DFT results

We ran isotropic Eliashberg theory in r²SCAN on LaMg4Pd (Pmma, No. 51) and found that its superconducting critical temperature T_c from the isotropic Eliashberg equations is 0.6 K. We ran isotropic Eliashberg theory in r²SCAN on Ti8C2N (C2/m, No. 12) and found that its superconducting critical temperature T_c from the isotropic Eliashberg equations is 0.3 K. When LiSc2O3 (P-3m1) (spin-orbit: if heavy) is calculated with isotropic Eliashberg theory in r²SCAN, the superconducting critical temperature T_c from the isotropic Eliashberg equations is 18.6 K. We ran isotropic Eliashberg theory in r²SCAN on MgNb6In2 (I4/mmm, No. 139) (spin-orbit: if heavy) and found that its superconducting critical temperature T_c from the isotropic Eliashberg equations is 5.0 K. When Zr3TiN4 (P-3m1, No. 164) is calculated with isotropic Eliashberg theory in r²SCAN, the superconducting critical temperature T_c from the isotropic Eliashberg equations is 0.0 K. We ran isotropic Eliashberg theory in PBEsol on ZrNb7 (Im-3m, No. 229) and found that its superconducting critical temperature T_c from the isotropic Eliashberg equations is 16.7 K. When ZrNbN (P4/nmm, No. 129) is calculated with isotropic Eliashberg theory in r²SCAN, the superconducting critical temperature T_c from the isotropic Eliashberg equations is 2.1 K. We ran isotropic Eliashberg theory in r²SCAN on V6CoAl (Pm-3, No. 200) (spin-orbit: if heavy) and found that its superconducting critical temperature T_c from the isotropic Eliashberg equations is 14.2 K. We ran isotropic Eliashberg theory in r²SCAN on LuNi2B2C (I4/mmm) and found that its superconducting critical temperature T_c from the isotropic Eliashberg equations is 19.1 K. In experiments on it, the superconducting temperature is 16.6 K. When ScNi2B2C (I4/mmm, No. 139) is calculated with isotropic Eliashberg theory in r²SCAN, the superconducting critical temperature T_c from the isotropic Eliashberg equations is 22.8 K. As measured, it has a superconducting temperature of 15 K (approximate; metastable phase quenched from high temperature). We ran isotropic Eliashberg theory in r²SCAN on SrCa3BiTe3 (Pm-3m, No. 221) and found that its superconducting critical temperature T_c from the isotropic Eliashberg equations is 0.0 K. When Sr3Ga2Ge4 (P31m, No. 157) is calculated with isotropic Eliashberg theory in r²SCAN, the superconducting critical temperature T_c from the isotropic Eliashberg equations is 3.5 K. We ran isotropic Eliashberg theory in r²SCAN on Ti4MoN2 (I4/mmm) (spin-orbit: if heavy) and found that its superconducting critical temperature T_c from the isotropic Eliashberg equations is 6.5 K. When V4CP3 (P63/mmc, No. 194) is calculated with isotropic Eliashberg theory in PBEsol, the superconducting critical temperature T_c from the isotropic Eliashberg equations is 0.0 K. We ran isotropic Eliashberg theory in PBEsol on Sc5S4Cl2 (P-3m1) and found that its superconducting critical temperature T_c from the isotropic Eliashberg equations is 4.9 K. We ran isotropic Eliashberg theory in r²SCAN on PdPb3Bi2 (P4/mmm, No. 123) and found that its superconducting critical temperature T_c from the isotropic Eliashberg equations is 5.9 K.